{"formula": "CaGeO3", "sg": "C2/c", "case": "(001) surface, 5.4 Å film", "xc": "MS0", "remark": "doubtful: it includes the strain energy of another functional's geometry", "surface energy [J/m²]": 0.87}
{"formula": "Ta3Nb2Ge", "sg": "No. 65", "xc": "PBEsol", "N(E) within ~0.4 eV of E_F [states/eV per atom]": 0.775, "ΔH_mix relative to Nb5Ge (Cmmm) and Ta5Ge (Cmmm) [meV/atom]": 1.181}
{"formula": "Zr4NiGe", "sg": "I422", "xc": "HSEsol", "N(E) within ~0.4 eV of E_F [states/eV per atom]": 0.826}
{"formula": "GdCuGe", "sg": "No. 194", "case": "(11-20)-oriented surface, 8.4 Å slab", "xc": "PBEsol", "N(E) within ~0.2 eV of E_F [states/eV per atom]": 0.419, "spin polarization near E_F [%]": 20.37, "largest single-site spin moment (m_max) [μ_B]": 6.984}
{"formula": "GaNbO4", "sg": "No. 30", "case": "(010)-oriented surface, 7.0 Å slab", "xc": "r2SCAN", "ionization energy [eV]": 9.19}
{"formula": "Nb2Ru6B", "sg": "No. 225", "xc": "r2SCAN", "N(E) within ~0.2 eV of E_F [states/eV per atom]": 0.607}
{"formula": "MgCu2SnSe4", "sg": "I-42m", "xc": "revPBE0", "theoretical E_gap (HOMO-LUMO) [eV]": 1.611}
{"formula": "K5PdO2Br", "sg": "No. 123", "xc": "DD-r²SCANH", "theoretical largest gap near E_F [eV]": 2.755, "theoretical E_gap (HOMO-LUMO) [eV]": 2.755}
{"formula": "IrGeSe", "sg": "No. 2", "case": "P_Se center, 1 out of 12", "xc": "r2SCAN", "cell length a [angstrom]": 6.147, "unit-cell parameter b [angstrom]": 6.123, "c-axis length [angstrom]": 6.248, "average bond length at the dopant site (4 nearest neighbors) [angstrom]": 2.451, "atomic volume change ΔΩ/Ω_0 [%]": -0.831}
{"formula": "Ti2Ru4PtAl3", "sg": "No. 160", "case": "(11-20)-oriented surface, 6.4 Å slab", "xc": "HSE06", "work function φ [eV]": 4.56}
{"formula": "GaS", "sg": "No. 166", "case": "vanadium replacing sulfur, doped with 7.14% vanadium", "xc": "B1WC", "remark": "doubtful", "theoretical largest gap near E_F [eV]": 0.970, "experiment": "GaS (3-layer polytype, R-3m): band gap = 2.55 eV (film, room-temperature photoluminescence)"}
{"formula": "BaCuBSe3", "sg": "C2/m", "case": "(001) surface, 7.1 Å film", "xc": "PBEsol", "surface energy [J/m²]": 0.14}